Calculated properties

Q: What does MACE-MPA-0 (machine-learned potential) give for CGe2Si in #8?
A: The volume is 16.0 Å³ per atom.

Task: estimate the r²SCAN result for Cd2HgS3 in #119 ((001) biaxial strain, ε = +2%).
Answer: energy relative to the unstrained cell 2.527 meV/atom and mean in-plane stress, positive in tension 0.819 GPa

Task: estimate the HSE06@PBE result for MoS4Se4W3 in #25 ((010) biaxial strain, ε = +1%).
Answer: calculated band gap 1.13 eV

Task: estimate the GFN1-xTB (tight binding) result for SiC in Imm2.
Answer: volume 11.5 Å³ per atom
Experiment gives SiC (24-layer polytype, R3m) a volume of 10.37 Å³/atom (diffraction).

Q: What does optB88-vdW give for NbPt3S4Se4 in #156?
A: The density of states within about 0.4 eV of the Fermi level is 0.610 states/eV per atom.

Task: estimate the SevenNet-l3i5 (machine-learned potential) result for AlGaPSb in #160.
Answer: formation energy -0.24 eV per atom

Task: estimate the PET-OMAD-S (machine-learned potential) result for GaIn3P2Sb2 in #35 (at a pressure of 1 GPa).
Answer: volume 27.7 Å³ per atom

Task: estimate the PBE result for In4Ni2Tm5 in #55.
Answer: volume 22.7 Å³ per atom

Task: estimate the PW91 result for Ga2Na in #139 (remark: without LO-TO splitting).
Answer: highest zone-center phonon frequency 162 cm⁻¹

Q: What does PBE give for Li2Mg2O5Sr2 in #164?
A: The volume is 12.1 Å³ per atom.

Task: estimate the PBE result for Ag2CdMg in #225.
Answer: formation energy -0.17 eV per atom

Task: estimate the r2SCAN+rVV10 result for ZrMoSe4 in P-6m2.
Answer: volume 23.0 Å³ per atom

Q: What does PBEsol give for NaSb in #123 (remark: without LO-TO splitting)?
A: The highest zone-center phonon frequency is 179 cm⁻¹.

Q: What does PBEsol give for MgZnSiO4 in Imma (-1.2% uniaxial strain along [010])?
A: The volume is 9.5 Å³ per atom.

Q: What does PBE give for CaLi2O4Si in #121 (at a pressure of 5 GPa)?
A: The mean electron effective mass is 0.50 electron masses.

Task: estimate the PBE result for an ultrathin sheet of GeSb2SeTe3 (uniaxial strain of +2% parallel to the shortest primitive vector, no Poisson relaxation).
Answer: energy relative to the unstrained cell 2.125 meV/atom and uniaxial stress, positive in tension 1.562 N/m

Q: What does SevenNet-l3i5 (machine-learned potential) give for Cu2S in #63?
A: The shear modulus (Hill average) is 13.02 GPa, the Young's modulus (Hill average) is 35.29 GPa, the Poisson's ratio (Hill average) is 0.355, the longitudinal speed of sound in a polycrystal is 3.307 km/s, the transverse speed of sound in a polycrystal is 1.566 km/s and the elastic Debye temperature is 205.7 K.
In the lab, Cu2S (phase not stated) shows a Debye temperature of 145 K.

Task: estimate the r²SCAN result for AlB3N4 in #44 (at a pressure of 2 GPa).
Answer: mean electron effective mass 0.60 electron masses

Q: What does PW91 give for CoPd in R-3m?
A: The volume is 13.4 Å³ per atom.

Task: estimate the LAK result for rock-salt SrS in Fm-3m (+1% uniaxial strain along [001]).
Answer: calculated smallest direct gap 3.610 eV
In the lab, unstrained SrS (NaCl type, Fm-3m) shows a smallest direct gap of 4.83 eV (single crystal, 2 K, direct gap at X point).

Task: estimate the SCAN result for NbP in #187.
Answer: formation energy -1.06 eV per atom

Task: estimate the SCAN result for Si4C3Ge in Pmm2.
Answer: calculated band gap 0.00 eV

Q: What does HSE06@PBE give for LaLuO6Y2 in #156 (under uniaxial strain of +4.5% in the [0001] direction, other dimensions fixed)?
A: The calculated smallest direct gap is 5.731 eV.

Q: What does SCAN give for Si4TiZr in #38?
A: The calculated band gap is 0.00 eV.

Task: estimate the MACE-MPA-0 (machine-learned potential) result for Li4NbO4 in I4/m (+1% uniaxial strain along [100]).
Answer: energy relative to the unstrained cell 0.233 meV/atom and uniaxial stress, positive in tension 0.673 GPa

Q: What does HSE06@PBE give for AgF4Li in #14 (at a pressure of 5 GPa)?
A: The calculated band gap is 3.75 eV.

Q: What does GW (G₀W₀@PBEsol) give for cubic perovskite MgO3Sn?
A: The calculated smallest direct gap is 3.231 eV.

Q: What does WC give for Ga3Al2P5 in I-4m2?
A: The hole mass (harmonic mean over directions) is 0.248 m_e.

Task: estimate the PBEsol result for tetragonal Si2W in #139 ((001) biaxial strain, ε = -1.5%).
Answer: volume 13.1 Å³ per atom
Measurements on unstrained Si2W (I4/mmm) find a volume of 13.48 Å³/atom (diffraction).

Q: What does r²SCAN give for Ba2ZrTiO6 in Fm-3m (-0.5% uniaxial strain along [111]) (remark: doubtful)?
A: The hole mass (harmonic mean over directions) is 1.238 m_e.

Task: estimate the r2SCAN+rVV10 result for O6Pb3Se in #63.
Answer: lattice constant a 10.51 Å, lattice constant b 12.06 Å, lattice constant c 5.885 Å, density 7.090 g/cm³, mean distance to the nearest neighbour 1.961 Å and shortest distance from Se to its first shell of neighbours 1.636 Å

Task: estimate the PBE result for AlInN2 in #166 (remark: without LO-TO splitting).
Answer: highest zone-center phonon frequency 590 cm⁻¹